Computed values

crystal & space group & case & method & calculated E_g [eV] & lab value \\
\hline
MgO2 & Pa-3 & -3% biaxial strain in the (001) plane & GAM & 4.22 & MgO2 (Pa-3): optical gap 4.41 eV (nanostructure, UV-Vis absorption) \\
hexagonal PtNi2Cu3 & P-6m2, hexagonal & - & PBEsol+SOC & 0.00 & - \\
tetragonal Co8Al3C & P422, tetragonal & - & rSCAN & 0.00 & - \\
hexagonal KBC & P63/mmc, hexagonal & - & DFT-HSE06 & 1.10 & - \\
CdZnSSe & R3m & -4.5% uniaxial strain along [0001], other dimensions held & PBE0 & 2.52 & Cd0.5Zn0.5S0.5Se0.5 (wurtzite, P63mc): band gap 2.43 eV (film, 300 K, optical transmission) \\
orthorhombic Ge2N2O & Cmc21, orthorhombic & - & PBEsol+D3(BJ) & 2.86 & - \\
rhombohedral Na2TlBiBr6 & R3, rhombohedral & - & DD-r2SCANH & 4.68 & - \\
spinel CdIn2O4 & Fd-3m & +2.4% biaxial strain in the (111) plane, other dimensions held & DD-RSH-CAM & 3.33 & - \\
cubic MoSnO4 & P213, cubic & - & DFT-HSE06 & 4.31 & - \\
NiAs-type SnCu & - & (0001) plane strained biaxially by +2% & HISS & 0.00 & - \\
cubic InYAuAg & F-43m, cubic & - & rSCAN & 0.00 & - \\
rhombohedral V3Mo3Sb2 & R32, rhombohedral & - & HISS & 0.00 & - \\
RuSb2 & Pnnm & on the lattice of FeSb2 & DFT-HSE06 & 0.43 & unstrained RuSb2 (orthorhombic marcasite-type, Pnnm): band gap 0.29 eV (single crystal, electrical resistivity) \\
1T-ZrTe2 & P-3m1, trigonal & - & HSEsol & 0.00 & - \\
Sc3InN4 & P4/mmm & +0.5% uniaxial strain along [001] & HSEsol & 1.30 & - \\
trigonal TiTa2SiC4 & P3m1, trigonal & - & DFT-r2SCAN & 0.00 & - \\
BiVO4 & I41/amd & on the lattice of YVO4 & optB88-vdW & 2.32 & - \\
TaW5 & Cmmm & -1.2% uniaxial strain along [001] & HISS & 0.00 & - \\
orthorhombic Ba2CuO3 & Immm, orthorhombic & (001) plane strained biaxially by -1.5% & DFT-HSE06 & 0.00 & - \\
Mo2WSe6 & Cm & at 0.5 GPa & HSE06+D3 & 1.47 & - \\
rhombohedral In2Al2As3Sb & R3m, rhombohedral & uniaxial [1-100] strain of +2% & HISS & 0.56 & - \\
tetragonal Cu2ZnI4 & I-42m, tetragonal & uniaxial [100] strain of -1% & rMS-RPBEl & 1.93 & Cu2ZnI4 (I-42m): band gap 3.1 eV (film, optical absorption) \\
KNa2Sb & Fm-3m & - & SCAN & 1.35 & band gap 1.0 eV \\
tetragonal Mg4LaAg & P4/mmm, tetragonal & - & WC & 0.00 & - \\
trigonal SrMgCu2Zn2 & P-3m1, trigonal & - & HISS & 0.00 & - \\
rhombohedral Ta2SiC & R-3m, rhombohedral & - & r2SCAN+D3(BJ) & 0.00 & - \\
tetragonal NaAgGa2S4 & I-42m, tetragonal & - & PBE0 & 3.09 & - \\
monoclinic AgGaSe2O8 & C2/m, monoclinic & (001) plane strained biaxially by -2% & HSEsol & 3.36 & - \\
cubic Tl2NaIrF6 & Fm-3m, cubic & at the lattice parameters of K2NaIrF6 & DFT-HSE06 & 3.72 & - \\
tetragonal Mo4N3 & I4/mmm, tetragonal & - & r2SCAN+SOC & 0.00 & - \\
rhombohedral B2NP & R3m, rhombohedral & (0001) plane strained biaxially by +1.5% & HISS & 1.71 & - \\
alpha-WCl6 & - & under 8 GPa & revM11 & 6.90 & - \\